Q: What does r²SCAN give for YFe11Si [C2/m]?
A: The average volume per atom is 13.1 Å3/atom.

Task: estimate the r2SCAN+U result for olivine LiFePO4.
Answer: maximum sphere-projected spin moment 3.46 μB and energy of the lowest competing magnetic order relative to the lowest altermagnetic order -2.4 meV per magnetic atom
As measured, LiFePO4 (Pnma) has an ordered moment of 4.09 μB (olivine, orthorhombic, for Fe, quoted from earlier work).

Q: What does r2SCAN+rVV10 give for C3H12Ga2N2Se7 [P21]?
A: The K/μ is 2.24, the P-wave velocity V_P is 2.89 km/s, the shear sound velocity is 1.53 km/s, the Debye-averaged speed of sound is 1.71 km/s, the Debye temperature is 209 K and the amorphous limit of the lattice thermal conductivity is 0.56 W/m-K.

Task: estimate the r²SCAN result for CsCo2As2 [I4/mmm].
Answer: free-carrier plasma frequency 3.02 eV, rms Fermi velocity ⟨v_F²⟩^(1/2) 4.68 ×10⁵ m/s, resistivity–mean free path product (ρλ) 25.9 ×10⁻¹⁶ Ω m², lowest Drude plasma frequency 1.17 eV, maximum plasma energy ħω_p 3.61 eV and resistivity scaling figure of merit ρλ for the best axis 18.2 ×10⁻¹⁶ Ω m²

Q: What does r²SCAN give for Y2Au3Al4Si2 [Cmmm] (remark: metallic, and in good metals electrons carry most of the heat)?
A: The K/μ is 2.23, the P-wave velocity V_P is 4.94 km/s, the shear sound velocity is 2.62 km/s, the Debye-averaged speed of sound is 2.93 km/s, the Debye temperature is 326 K and the amorphous limit of the lattice thermal conductivity is 0.79 W/m-K.

Q: What does r²SCAN give for Na2H4Te2O7 [P-1]?
A: The elastic tensor component C11 is 54.8 GPa, the elastic tensor component C12 is 14.3 GPa, the elastic tensor component C13 is 13.4 GPa, the elastic tensor component C22 is 28.4 GPa, the elastic tensor component C23 is 9.2 GPa and the elastic tensor component C33 is 61.7 GPa.

Q: What does r2SCAN+rVV10 shifted to the HSE06 gap give for beta-K2SO4-type Cs2ZnCl4?
A: The refractive index n_a at 589 nm is 1.69, the refractive index n_b at 589 nm is 1.67 and the refractive index for 589 nm light polarised parallel to the c-axis is 1.68.
When it is measured, the refractive index is 1.59 (at 589 nm, middle principal value) and the refractive index is 1.589 (at 589 nm, least principal value).

Task: estimate the HSE06 result for RbSiHSe3 [C2/m].
Answer: calculated electronic band gap 2.73 eV

Task: estimate the r²SCAN result for Rh6B2P [C2/m].
Answer: Rh 4d partial density of states at the Fermi level per eV per Rh atom 0.48, B 2p partial density of states at the Fermi level per eV per B atom 0.063 and P 3p partial density of states at the Fermi level per eV per P atom 0.078

Task: estimate the r²SCAN result for Ca2PdAuAl4 [Amm2].
Answer: unscreened intraband plasma energy 4.63 eV, lowest of the three principal unscreened plasma energies 4.11 eV, energy of the lowest-lying plasmon 13.40 eV, Q_LSP (−ε′/ε″) at 633 nm 0.03, solar absorptance α_s (opaque) 41 % and T_vis of a 10 nm film 29 %

Task: estimate the r²SCAN result for Ba2Pd6BiAs [R-3m].
Answer: average Bader volume per Ba atom 28.3 Å^3, average Bader volume per Pd atom 22.5 Å^3, average Bader volume per Bi atom 27.3 Å^3 and average Bader volume per As atom 17.9 Å^3

Q: What does r²SCAN give for Ru5GaGe4 [P4/mmm]?
A: The Ru–Ge nearest-neighbor distance is 2.55 Å and the Ru–Ga nearest-neighbor distance is 2.63 Å.

Task: estimate the r2SCAN+rVV10 shifted to the HSE06 gap result for C21H15BiO6 [R3].
Answer: lowest photon energy with direct absorption coefficient α_dir ≥ 1 μm⁻¹ 4.39 eV, calculated energy difference ΔE (absorption onset minus band gap) 0.01 eV, lowest photon energy with direct absorption coefficient α_dir ≥ 10 μm⁻¹ 4.41 eV, direct absorption coefficient at 589 nm 0.00 per μm and ideal solar cell efficiency η (thickness L = 0.5 μm, direct absorption) 0.0 %

Task: estimate the r2SCAN shifted to the HSE06 gap result for Ca4Nb2O9 [P21/c].
Answer: lowest photon energy with direct absorption coefficient α_dir ≥ 1 μm⁻¹ 4.85 eV, calculated energy difference ΔE (absorption onset minus band gap) 0.24 eV, lowest photon energy with direct absorption coefficient α_dir ≥ 10 μm⁻¹ 5.06 eV, direct absorption coefficient at 589 nm 0.00 per μm and ideal solar cell efficiency η (thickness L = 0.5 μm, direct absorption) 0.0 %

Q: What does r²SCAN give for Sr4Au2Zn [R-3m]?
A: The C_abs/V of a small sphere in water (400–700 nm) is 32 μm²/μm³ and the C_abs/V of a small sphere in water (700–1350 nm) is 10 μm²/μm³.

Task: estimate the r2SCAN+U result for LaCuNb2O7Cl [P4/mmm].
Answer: magnetic moment per atom 0.00 Bohr magnetons per atom